First-principles data

AlB2-type hafnium diboride in P6/mmm, No. 191 / PBE0 / lattice parameter a: 3.134 Å / c: 3.477 Å [experiment: a = 3.141, c = 3.47 Å (ZrB2 type, hexagonal, X-ray diffraction)]
LiBa4Ga5Se12 in P-421c / r2SCANh / lattice parameter a: 13.702 Å / c: 6.551 Å [experiment: a = 13.591, c = 6.515 Å (93 K, diffraction)]
monocalcium dialuminate in C2/c, No. 15 / HSE06 / lattice parameter a: 12.866 Å / b-axis lattice constant: 8.884 Å / β angle: 106.47 degrees [experiment: a = 12.886, b = 8.883, c = 5.442 Å (295 K, powder X-ray diffraction, on the paper's own axes)]
orthorhombic dinickel silicide / LDA / lattice parameter a: 4.872 Å / b-axis lattice constant: 3.664 Å / c: 6.940 Å [experiment: a = 5.009 Å (powder, X-ray diffraction, on the paper's own axes)]
potassium zinc tin selenide K2ZnSn2Se6 in P4/ncc, No. 130 / vdW-DF2 / lattice parameter a: 8.470 Å / c: 20.484 Å [experiment: a = 8.151, c = 19.57 Å (293 K, diffraction)]
sodium tantalum oxide Na2Ta4O11 in R-3c, No. 167 / revTPSS / lattice parameter a: 6.225 Å / c: 36.880 Å [experiment: a = 6.198 Å (natrotantite)]
gamma titanium monoaluminide / vdW-DF3-opt2 / lattice parameter a: 2.803 Å / c: 4.055 Å [experiment: TiAl (tetragonal P4/mmm): a = 2.831, c = 4.067 Å (phase in multiphase Ta-doped Ti-Al alloy, XRD Rietveld refinement)]
cerous phosphate in P21/c, No. 14 / HSE06+D3 / lattice parameter a: 6.422 Å / b-axis lattice constant: 6.985 Å / c: 8.149 Å / β angle: 126.34 degrees [experiment: b = 7.025 Å (powder X-ray diffraction, on the paper's own axes)]